Calculated properties

[PBEsol] δ-NbNi3, uniaxial strain ∥ [010]: -2%: volume = 11.8 Å³/atom [measured: unstrained NbNi3 (Pmmn): volume = 12.32 Å³/atom (diffraction)]
[HSE06] HgZn2SeTe2 in Imm2, #44, uniaxial strain ∥ [010]: -0.5%: lowest optical phonon at the zone centre (negative if imaginary) = 31.11 cm⁻¹
[PET-OMat-S (machine-learned potential)] SrAg2GeS2Se2 in C2: volume = 24.9 Å³/atom
[LDA] MgSc3C in Pm-3m (remark: without LO-TO splitting): highest zone-center phonon = 379 cm-1
[PET-MAD-S 1.6 (machine-learned potential)] Sr2Ir2CdSi in P4mm: highest zone-centre vibration of the computed cell = 383.1 cm⁻¹
[r2SCAN] Hf2MnFeRu4 in I4/mmm, #139: density of states within about 0.2 eV of the Fermi level = 0.538 states/eV per atom, spin polarisation near the Fermi level = 65.62 %, largest spin moment on one atom = 3.735 μB
[PBEsol] Ba2Bi2O2Te2S in C2/m, #12: shear modulus (Hill average) = 22.64 GPa, Young's modulus (Hill average) = 57.56 GPa, highest zone-centre vibration of the computed cell = 492.1 cm⁻¹, energy of mixing from Ba2Bi2O2S3 and Ba2Bi2O2Te3 in the C2/m structure = -16.29 meV/atom, Poisson's ratio (Hill average) = 0.271, longitudinal speed of sound in a polycrystal = 3.253 km/s
[RPA@r²SCAN] L10 PtPd: energy relative to the CuPt type structure = 49.88 meV/atom
[SOGGA] CdAgCu in I4mm: volume = 15.7 Å³/atom
[r2SCAN] Hg4CdSeTe4 in R3m, #160: calculated band gap = 0.00 eV
[r²SCAN+SOC] GaAl2Ge in R3m: calculated band gap = 0.00 eV
[HSE06] scheelite-type SrMoO4 in I4_1/a, #88: calculated band gap = 5.22 eV
[LDA] Li4PbSb2 in R-3m: hole mass (harmonic mean over directions) = 0.412 m_e
[PBEsol] FePd in I4_1/amd, #141, (001)-plane biaxial strain: +1%, cell clamped out of plane: calculated band gap = 0.00 eV
[G0W0+BSE] CaNb2O6 in C2/m, #12: binding energy of the lowest direct exciton = 0.964 eV, energy of the lowest bright exciton = 4.927 eV, refractive index at 589 nm with excitons = 2.081 [measured: CaNb2O6 (fersmite, Pbcn): refractive index = 2.08 (at 589 nm, middle principal value, natural mineral, about 6 wt% rare-earth oxides and 2 wt% TiO2)]
[HSE06] TlCu2InCl6 in R-3, #148, at 2 gigapascals: lattice constant a = 6.807 Å, lattice constant c = 19.28 Å, density = 4.243 g/cm³, mean distance to the nearest neighbour = 2.353 Å, shortest distance from Tl to its first shell of neighbours = 3.106 Å, longest distance from Tl to its first shell of neighbours = 3.106 Å
[PBEsol] VIr7 in Fm-3m, #225: volume = 13.9 Å³/atom
[DD-r²SCANH] Mg7CdO8 in Pmmm, #47: calculated band gap = 6.23 eV
[PBEsol+DMFT] TiRh2Zn in Fm-3m, #225: largest lasting moment of a d shell in the paramagnet = 0.030 μB, largest instantaneous moment of a d shell = 1.546 μB, mass enhancement of the quasiparticles = 1.116
[HSE06] ScInZr2O4 in Cmmm, #65: volume = 13.1 Å³/atom
[r2SCAN] CaYPt4Ga2 in P-6m2, #187: density = 11.51 g/cm³, mean distance to the nearest neighbour = 2.693 Å, lattice constant a = 4.340 Å, lattice constant c = 9.272 Å, mean distance from the Ga site to its 6 nearest neighbours = 2.608 Å
[LDA] ScVO4 in Cmcm, #63: calculated smallest direct gap = 2.933 eV [measured: ScVO4 (I41/amd): optical gap = 3.49 eV (77 K, lowest band of the luminescence excitation spectrum)]
[PET-OMat-S (machine-learned potential)] Fe2CoPd in Cmmm (remark: without LO-TO splitting): highest zone-center phonon = 287 cm-1
[PBEsol] Ti4PtLi in P4/mmm, #123, (110) biaxial strain, ε = -0.8%: volume = 16.1 Å³/atom
[DD-RSH-CAM] Sc2SSe2 in R-3m, #166: calculated smallest direct gap = 3.024 eV
[rVV10] AlGa2P3Ge3S3 in P31m: hole mass (harmonic mean over directions) = 0.312 m_e, shear modulus (Hill average) = 22.40 GPa, Young's modulus (Hill average) = 55.62 GPa, highest zone-centre vibration of the computed cell = 402.2 cm⁻¹, energy of mixing from AlPGeS and GaPGeS in the P3m1 structure = -3.687 meV/atom, Poisson's ratio (Hill average) = 0.242
[BEEF-vdW] KNa2Ag3SbP in R3m: hole mass (harmonic mean over directions) = 0.390 m_e
[MACE-MPA-0 (machine-learned potential)] CsScMnCl6 in P312, #149: volume = 36.8 Å³/atom
[r²SCAN+SOC] Ca3PBrI2 in Pm, #6: calculated smallest direct gap = 2.673 eV
[PET-OMat-S (machine-learned potential)] FePtNi in I4mm (remark: without LO-TO splitting): highest zone-center phonon = 258 cm-1
[r2SCAN] RbSrCaO6I in R3, #146, at 2.5 gigapascals: volume = 15.6 Å³/atom
[PBEsol] CdAl2SeTe3 in P1, #1, using the ZnAl2SeTe3 cell parameters (remark: without LO-TO splitting): highest zone-center phonon = 362 cm-1